Simulation summary

1. Rb₂SiBr₄ (P2₁/m, #11), (101̄) slab: DFT-r2SCAN surface energy 0.09 J m-2
2. Ni₂KP₄ (I4/mmm, #139), (211) slab, spin-unpolarized: DFT-PBEsol WF 4.11 eV
3. BiScB₂O₆ (R3̄, #148): DFT-r2SCAN bulk modulus B_0 151 GPa
4. B2 PdZn (Pm-3m): DFT-r2SCAN D_calc 10.25 g/cm^3, cohesive energy (E_coh) 3.37 eV atom⁻¹, total DOS at the Fermi energy 0.387 per eV per atom
5. zirconium tungstate (ZrW₂O₈) (P1̄, #2): r2SCAN+rVV10 ΔH_f -2.64 eV atom⁻¹
6. CdCu₂Zr (Fm3̄m, #225): DFT-r2SCAN magnetic moment 0.00 μB per atom
7. ZnDyCsSe₃ (Cmcm, #63): DFT-r2SCAN ΔH_f -1.67 eV atom⁻¹
8. α-MoO3 (Pnma), (010) surface: r2SCAN+U surface energy 0.07 J m-2
9. Ga₆Fe₆Hf (Immm, #71), double counting: fixed, kelvin: 600: r2SCAN+DMFT at 600 K with a fixed double counting, paramagnetic DMFT gap in the paramagnetic phase 0.0 eV, largest long-lived local moment of the paramagnet along a single axis from dynamical mean-field theory 1.45 μ_B, max. local √⟨m_z²⟩ (DMFT) 2.16 μ_B
10. Co₈Si₁₅As (F4̄3m, #216), spin-unpolarized: DFT-r2SCAN calculated electronic band gap 0.00 eV
11. Ru₃Sr₅H₁₆ (R3m, #160), gap: HSE06, wavelength: 589, thickness: 500: an independent-particle absorption spectrum (r2SCAN, shifted to HSE06's gap) calculated absorption onset relative to the band gap 0.35 eV, index of refraction at 589 nm 2.13, refractive-index anisotropy at 589 nm 0.000
12. BiSrSbO₆ (P312, #149): r2SCAN+rVV10 calculated electronic band gap 2.29 eV
13. NiPd2Te2 (C2): DFT-r2SCAN bulk modulus B_0 89 GPa
14. η-AuSn4 (Ccce): r2SCAN+rVV10 bulk modulus B_0 65 GPa
15. ReAu11Bi6Sb12Te6 (P-3): DFT-r2SCAN modulus of rigidity 20 GPa, elastic modulus 55 GPa
16. SiSBr₂ (C2/c, #15), (130) slab: DFT-r2SCAN surface energy 0.02 J m-2
17. GaCo₁₆Nb₁₆Ge₁₅ (P4̄2m, #111): DFT-PBEsol average vacancy-set energy 2.83 eV
18. AlLiNaCsO₃ (Ama2, #40): PBE0 volume 14.5 Å³/atom
19. Re₂MgN₄ (Pnnm, #58): DFT-r2SCAN volume 10.7 Å³/atom
20. iridium monoboride (IrB) (Pnma, #62): DFT-r2SCAN magnetic moment 0.00 μB per atom
21. CdZnP4 (Pc): DFT-HSE06 calculated electronic band gap 2.14 eV
22. PaThC₂ (R3̄m, #166), (101̄4) slab: r2SCAN+rVV10 surface energy 1.25 J m-2
23. CuBe2BS4 (Pmn21): DFT-HSE06 calculated electronic band gap 3.66 eV
24. Zr₂LiN₃ (C2/m, #12): a learned potential, on a structure that the potential relaxed and DFT didn't volume of the MLFF-optimized structure without DFT optimization 11.59 Å³/atom, ΔE_f with both energy and relaxation from an ML potential instead of DFT -1.574 eV atom⁻¹, MLIP energy above competing phases (MLIP-relaxed structure, no DFT relaxation) 39 meV/atom
25. Th₂NaS₃ (P6₃/mmc, #194): DFT-r2SCAN volume 23.9 Å³/atom
26. kesterite SnCdAg₂Se₄: r2SCAN+rVV10 D_calc 5.74 g/cm^3, energy above the lowest-energy combination of other phases 7 meV/atom, cohesive energy (E_coh) 3.13 eV atom⁻¹; vs measured: SnCdAg2Se4 (orthorhombic, Cmc21): density = 5.821 g/cm³ (calculated from X-ray cell)
27. Lu5Ag2Sb (I4/mcm): r2SCAN+rVV10 bulk modulus B_0 73 GPa
28. orthorhombic perovskite HgKF₃: DFT-r2SCAN volume 17.2 Å³/atom; vs measured: HgKF3 (Cmmm): volume = 17.15 Å³/atom (diffraction)
29. Zr₇La₈SrN₁₆ (P1̄, #2): DFT-r2SCAN D_calc 7.11 g/cm^3, energy above the lowest-energy combination of other phases 36 meV/atom, cohesive energy (E_coh) 6.35 eV atom⁻¹, total DOS at the Fermi energy 0.24 per eV per atom
30. VZn₂O₄ (Imma, #74): DFT-HSE06 calculated lowest direct bandgap 2.99 eV, D_calc 5.50 g/cm^3, energy above the lowest-energy combination of other phases 55 meV/atom; vs measured: VZn2O4 (Fd-3m): density = 5200 kg/m³, or 5.2 g/cm³
31. Y₂Ba₃Si₃O₁₂ (Ia3̄d, #230): DFT-r2SCAN volume 14.4 Å³/atom
32. ordered Zr₀.₅Ti₀.₅Rh₃ (P6₃/mmc, #194): DFT-r2SCAN D_calc 10.76 g/cm^3, energy above the lowest-energy combination of other phases 48 meV/atom, cohesive energy (E_coh) 6.03 eV atom⁻¹, total DOS at the Fermi energy 0.98 per eV per atom